Simulation summary

Crystal, Space group, Theory, Result, measured
CoGa2, P4/mmm, the RPA on formation and cohesion (on r²SCAN's orbitals), E_coh (RPA) 3.48 eV atom⁻¹, -
sodium tin fluoride (NaSnF₅), "C2/c, #15", the RPA on formation and cohesion (on r²SCAN's orbitals), E_coh (RPA) 3.90 eV atom⁻¹, -
Fe-Co compound Fe₁₃Co₃, "P4/mmm, #123", the RPA on formation and cohesion (on r²SCAN's orbitals), E_coh (RPA) 4.22 eV atom⁻¹, -
Ca-In compound Ca₂In, "Pnma, #62", the RPA on formation and cohesion (on r²SCAN's orbitals), E_coh (RPA) 2.22 eV atom⁻¹, -
sodium beryllium hydride (Na₃BeH₅), "I4/mcm, #140", the RPA on formation and cohesion (on r²SCAN's orbitals), E_coh (RPA) 2.30 eV atom⁻¹; ΔEf^RPA -0.32 eV atom⁻¹, -
orthorhombic SiP₂, "Pbam, #55", the RPA on formation and cohesion (on r²SCAN's orbitals), E_coh (RPA) 3.87 eV atom⁻¹; ΔEf^RPA -0.15 eV atom⁻¹, -
CaMgTe2, R-3m, the RPA on formation and cohesion (on r²SCAN's orbitals), E_coh (RPA) 3.29 eV atom⁻¹; ΔEf^RPA -1.45 eV atom⁻¹, -
lead manganese fluoride (PbMnF₆), "Fm-3m, #225", the RPA on formation and cohesion (on r²SCAN's orbitals), E_coh (RPA) 3.63 eV atom⁻¹, -
Sc-Ni-Sn compound ScNi₄Sn, "F-43m, #216", the RPA on formation and cohesion (on r²SCAN's orbitals), E_coh (RPA) 4.45 eV atom⁻¹, -
SrAlSiN3, P21, the RPA on formation and cohesion (on r²SCAN's orbitals), E_coh (RPA) 5.33 eV atom⁻¹; ΔEf^RPA -1.41 eV atom⁻¹, -
PtIn, C2/m, the RPA on formation and cohesion (on r²SCAN's orbitals), E_coh (RPA) 4.58 eV atom⁻¹, -
lithium calcium nitride (LiCaN), "Pnma, #62", the RPA on formation and cohesion (on r²SCAN's orbitals), E_coh (RPA) 3.30 eV atom⁻¹; ΔEf^RPA -0.71 eV atom⁻¹, "formation enthalpy -217 kJ/mol (powder, high-temperature oxide melt drop solution calorimetry)"
C14 TiZn₂, -, the RPA on formation and cohesion (on r²SCAN's orbitals), E_coh (RPA) 2.42 eV atom⁻¹, -
niobium silicide (Nb₃Si₂), "P4/mbm, #127", the RPA on formation and cohesion (on r²SCAN's orbitals), E_coh (RPA) 6.62 eV atom⁻¹; ΔEf^RPA -0.654 eV atom⁻¹, -
Y3PSe2, Immm, the RPA on formation and cohesion (on r²SCAN's orbitals), E_coh (RPA) 5.50 eV atom⁻¹; ΔEf^RPA -2.01 eV atom⁻¹, -
CoZn, P4/mmm, the RPA on formation and cohesion (on r²SCAN's orbitals), E_coh (RPA) 2.63 eV atom⁻¹, -
Ba5SrO6, C2/m, the RPA on formation and cohesion (on r²SCAN's orbitals), E_coh (RPA) 4.93 eV atom⁻¹; ΔEf^RPA -2.83 eV atom⁻¹, -
Mg₂Al₂Se₄S, "P-3m1, #164", the RPA on formation and cohesion (on r²SCAN's orbitals), E_coh (RPA) 3.70 eV atom⁻¹; ΔEf^RPA -1.32 eV atom⁻¹, -
Ca-In compound CaIn₃, "Pm-3m, #221", the RPA on formation and cohesion (on r²SCAN's orbitals), E_coh (RPA) 2.55 eV atom⁻¹, -
Si₂ON₂, "Cmc2₁, #36", the RPA on formation and cohesion (on r²SCAN's orbitals), E_coh (RPA) 5.96 eV atom⁻¹; ΔEf^RPA -1.77 eV atom⁻¹, "formation enthalpy -925 kJ/mol, or -1.917 eV/atom (sinoite, 298.15 K)"
Ta-Cu compound TaCu₂, "P6/mmm, #191", the RPA on formation and cohesion (on r²SCAN's orbitals), E_coh (RPA) 4.82 eV atom⁻¹; ΔEf^RPA 0.04 eV atom⁻¹, -
barium mercury sulfide (BaHgS₂), "Pmc2₁, #26", the RPA on formation and cohesion (on r²SCAN's orbitals), E_coh (RPA) 3.31 eV atom⁻¹; ΔEf^RPA -1.393 eV atom⁻¹, -
zirconium silicide (Zr₂Si), "I4/mcm, #140", the RPA on formation and cohesion (on r²SCAN's orbitals), E_coh (RPA) 6.25 eV atom⁻¹, -
Heusler ScPd₂Sn, -, the RPA on formation and cohesion (on r²SCAN's orbitals), E_coh (RPA) 4.54 eV atom⁻¹, -